Calculated properties

| Formula | Space group | Case | Method | Remark | Result | experiment |
|---|---|---|---|---|---|---|
| K3GdBr3Cl3 | R3, No. 146 | - | HSE06 hybrid DFT | - | calculated bandgap 5.98 eV | - |
| SrZr7SbO16 | P1, No. 1 | - | r2SCAN0 | - | magnetic moment per atom 0.04 μB per atom | - |
| LaBi3Te6(10-1) surface | P21/m, No. 11 | - | r2SCAN+rVV10 | - | surface energy 0.31 J/m2 | - |
| monoclinic AlNbO4(001) surface | - | - | r2SCAN meta-GGA | - | ionization potential 7.22 eV | - |
| Cu2CdGeTeS3 | Cm, No. 8 | Li-on-Cd substitution | the study of a defect (r2SCAN, against HSE06's band edges) | - | E_f(defect) at EF = (EV + EC)/2 for the most favorable chemical potentials 0.25 eV; mid-gap defect formation energy minimised over sites and allowed chemical potentials 0.25 eV | - |
| Sc4GaTe3 | P2/c, No. 13 | - | r2SCAN+rVV10 | - | density 5.39 g/cm³; energy relative to the most stable decomposition products 27 meV/atom; cohesive energy per atom 4.61 eV/atom; electronic density of states at the Fermi level N(EF) 0.36 per eV per atom | - |
| Bi14O20(SO4) | Cm, No. 8 | - | HSE06 hybrid DFT | - | calculated bandgap 3.94 eV | - |
| LaCu2Ga3 | P6/mmm, No. 191 | interstitial H atom | r2SCAN meta-GGA | - | H–host binding energy for a single guest atom -0.50 eV; ΔV on adding one H atom 3.6 Å³; net cell magnetic moment change ΔM for one added H atom 0.00 μ_B | - |
| β-BiNbO4 | - | - | r2SCAN, of the electrons alone, at long wavelengths | - | refractive index 2.400; linear birefringence 0.118 | - |
| Ti3N2 | R-3c | (11-20) surface | r2SCAN+rVV10 | - | surface energy 2.99 J/m2 | - |
| MgTi3N4 | Pm-3m, No. 221 | - | r2SCAN meta-GGA | - | shear modulus of elasticity 207 GPa; Young's modulus 495 GPa | - |
| Sc2Rh6B | Fm-3m, No. 225 | - | r2SCAN meta-GGA | - | shear modulus of elasticity 101 GPa; Young's modulus 261 GPa | - |
| BiMg2O4 | Fd-3m, No. 227 | neutral Bi-site vacancy | r2SCAN meta-GGA | - | change in total cell magnetization due to one vacancy 0.01 μ_B | - |
| FeCo4Ni8 | I4/m, No. 87 | - | r2SCAN meta-GGA | - | maximum local moment m_max 3.12 μ_B; magnetisation μ0M 1.35 T; magnitude of the spin polarization at the Fermi level 61 %; energetic preference for ferromagnetism over the lowest-lying alternative ordering 76 meV per magnetic atom | - |
| CdInPS | R3m, No. 160 | Bi-on-Cd substitution | a hydrogen-like model (on r2SCAN+rVV10's band mass) | a hydrogen-like estimate | HSE06 donor charge transition level below the conduction band minimum 0.01 eV; HSE06-calculated depth ΔE of the deepest defect level from the closer of Ec and Ev 0.01 eV | - |
| Cs4MgCl6 | R-3c, No. 167 | - | r2SCAN+rVV10 | - | formation energy from the elements -2.33 eV/atom | - |
| Cs2Mg3SnP4 | P-3m1, No. 164 | - | HSE06 hybrid DFT | - | formation energy from the elements -0.62 eV/atom | - |
| Ba4HfTi3O12 | R3m, No. 160 | no spin | HSE06 hybrid DFT | - | volume 13.3 Å3/atom | - |
| AgCu2AsS4 | I-42m | - | r2SCAN meta-GGA | - | density 4.68 g/cm³; energy relative to the most stable decomposition products 21 meV/atom; cohesive energy per atom 3.41 eV/atom | - |
| Zr3TiGe4O12 | Pm | (021) surface | r2SCAN meta-GGA | - | surface energy 0.61 J/m2 | - |
| stannite-type Cu2MgSnS4(001) surface | - | - | r2SCAN+rVV10 | - | ionization potential 5.16 eV | - |
| Ba3In2O6 | I4/mmm, No. 139 | - | HSE06 hybrid DFT | - | calculated direct band gap 2.84 eV; calculated Eg^SOC 2.10 eV | band gap = 2.8 eV (tetragonal, powder) |
| Y7ScO12 | C2/c, No. 15 | - | HSE06 hybrid DFT | - | calculated bandgap 5.54 eV | - |
| La16CuO16Se3S8 | Cm, No. 8 | - | r2SCAN meta-GGA | the magnetic order is undecided | maximum local moment m_max 0.37 μ_B; magnetisation μ0M 0.01 T; energetic preference for ferromagnetism over the lowest-lying alternative ordering -1 meV per magnetic atom | - |